First-principles data

At the rMS-RPBEl level, SnGe4Si [Imm2] (at 4.5 GPa) shows a volume of 23.1 A^3/atom.

According to DFT-r2SCAN, Y6Co4NiPd [I4/mmm] (+1.2% uniaxial strain along [100]) has a volume of 19.9 A^3/atom.

According to DFT-r2SCAN, Ti2CuGe [P4/mmm] (+1% biaxial strain in the (001) plane) has a volume of 14.8 A^3/atom.

According to SOGGA, InCu [P63/mmc] (at 10 GPa) has a volume of 16.5 A^3/atom.

According to DFT-PBEsol, RbHgBiBr3Cl3 [P1, triclinic] has a volume of 35.8 A^3/atom.

At the DFT-HSE06 level, MnNi3Ga2 [P-3m1, trigonal] (+0.75% biaxial strain in the (0001) plane) (remark: doubtful) shows a volume of 12.5 A^3/atom.

According to PET-OMat-S (machine-learned potential), wurtzite indium(III) nitride [P6_3mc, hexagonal] (-1.5% uniaxial strain along [1-100]) has a volume of 16.0 A^3/atom. As measured, unstrained InN (P63mc) has a volume of 15.39 Å³/atom (diffraction).

According to DFT-HSE06, aluminium monotelluride [Fm-3m, cubic] (-0.75% uniaxial strain along [001]) has a volume of 24.4 A^3/atom.

According to MACE-MPA-0 (machine-learned potential), lutetium monosilicide [Cmcm, orthorhombic] has a volume of 20.5 A^3/atom.

According to rev-vdW-DF2, Cu3TaS3Te [R3m, rhombohedral] has a volume of 22.0 A^3/atom.

At the SevenNet-l3i5 (machine-learned potential) level, Ca2AlTaO6 [Fm-3m, cubic] shows a volume of 11.6 A^3/atom.

According to vdW-DF3-opt2, Nb2Mo3Al [R-3m, rhombohedral] has a volume of 16.5 A^3/atom.

According to DFT-HSE06, SrMgCuSi2 [I-4m2, tetragonal] has a volume of 19.9 A^3/atom.

According to PET-MAD-S 1.6 (machine-learned potential), KNaLi2S2 [P4mm, tetragonal] has a volume of 20.0 A^3/atom.

According to MACE-MPA-0 (machine-learned potential), ordered Ge0.7Si0.3 [R3m, rhombohedral] (+1.6% biaxial strain in the (11-20) plane) has a volume of 22.9 A^3/atom.

According to WC, tristrontium diarsenide [P-3m1, trigonal] has a volume of 32.2 A^3/atom.

At the DFT-r2SCAN level, La2RhPd [Amm2] shows a volume of 24.5 A^3/atom.

According to DFT-PBEsol, lead(II) telluride [P2_1/m, monoclinic] (at 1.5 GPa) has a volume of 32.4 A^3/atom. In the lab, PbTe (Fm-3m) at ambient pressure shows a volume of 33.61 Å³/atom (298 K, diffraction).

According to DFT-PBEsol, Ti3RuPt2Fe3Al3 [Imm2] has a volume of 13.2 A^3/atom.

At the MACE-MPA-0 (machine-learned potential) level, Cu2STe [P-4m2] (+1.6% biaxial strain in the (100) plane) shows a volume of 21.6 A^3/atom.

According to r2SCAN+D3(BJ), RbLiSnCl6 [P312, trigonal] has a volume of 29.2 A^3/atom.

According to vdW-DF3-opt1, Hf4PbGeAs6 [I-42m] has a volume of 19.5 A^3/atom.

According to DFT-PBEsol, CsIrTe2 [P63/mmc] has a volume of 29.8 A^3/atom.

At the DFT-PBEsol level, magnesium germanium diphosphide [P-4m2, tetragonal] shows a volume of 21.8 A^3/atom.